First-principles data

Q: What does r²SCAN give for the intermetallic Ta$_{2}$NbIr (110) surface in Fm-3m (6.8 Å film)?
A: The E$_{vac}$ − E$_{F}$ is 4.57 eV.

Task: estimate the GGA-PBEsol result for the (100) surface of FeCo2Ni3 in C2/m (4.0 Å film).
Answer: E$_{vac}$ − E$_{F}$ 5.02 eV

Task: estimate the GGA-PBEsol result for the intermetallic Co$_{2}$Pd (11-20) surface in P-3m1 (3.8 Å film).
Answer: E$_{vac}$ − E$_{F}$ 4.67 eV

Q: What does GGA-PBE give for the TiPtSiGe (010) surface in Pmc2$_{1}$ (13.1 Å film)?
A: The E$_{vac}$ − E$_{F}$ is 4.76 eV.

Task: estimate the r²SCAN result for a neutral P vacancy in a sheet of MoPBr (36-atom cell) (remark: doubtful).
Answer: E$_{vac}$ − E$_{F}$ 3.43 eV

Task: estimate the HSE result for the (10-10) surface of InAlN2 in R-3m (4.5 Å film).
Answer: E$_{vac}$ − E$_{F}$ 4.95 eV

Task: estimate the r²SCAN+rVV10 result for a two-dimensional (2D) nanosheet of Fe$_{2}$SSe in P2$_{1}$/m (3 layers) (remark: doubtful).
Answer: E$_{vac}$ − E$_{F}$ 4.76 eV

Task: estimate the LDA result for the (11-20) surface of KCrS2 in R-3m (5.4 Å film).
Answer: E$_{vac}$ − E$_{F}$ 3.12 eV

Task: estimate the LDA result for the NiAs-type FeTe (11-20) surface (6.0 Å film).
Answer: E$_{vac}$ − E$_{F}$ 4.80 eV
Experiment gives FeTe (P4/nmm) a work function of 4.43 eV (film, 10 layers, (001) face, UPS).

Q: What does LDA give for the intermetallic BaCu (10-10) surface in P6$_{3}$/mmc (11.7 Å film)?
A: The E$_{vac}$ − E$_{F}$ is 1.83 eV.
Measurements on BaCu (P63/mmc) find a work function of 2.5 eV.

Q: What does r²SCAN give for the (100) surface of thorium cobalt nitride (Th$_{2}$CoN$_{3}$) in Immm (7.0 Å film) (remark: doubtful)?
A: The E$_{vac}$ − E$_{F}$ is 3.16 eV.

Q: What does LDA give for the intermetallic TiAl (10-10) surface in P-3m1 (10.2 Å film)?
A: The E$_{vac}$ − E$_{F}$ is 4.22 eV.

Q: What does GGA-PBEsol give for the (001) surface of tungsten molybdenum silicide (W$_{2}$MoSi$_{6}$) in C222 (6.6 Å film)?
A: The E$_{vac}$ − E$_{F}$ is 4.35 eV.

Task: estimate the GGA-PBE result for the MnP-type ZrTe (100) surface (3.7 Å film).
Answer: E$_{vac}$ − E$_{F}$ 4.34 eV

Task: estimate the GGA-PBEsol result for the (11-20) surface of yttrium scandium silicide (Y$_{2}$Sc$_{2}$Si$_{3}$) in P-6m2 (9.4 Å film).
Answer: E$_{vac}$ − E$_{F}$ 3.75 eV

Task: estimate the LDA result for the (010) surface of titanium silicide (TiSi) in Cmmm (10.3 Å film).
Answer: E$_{vac}$ − E$_{F}$ 3.92 eV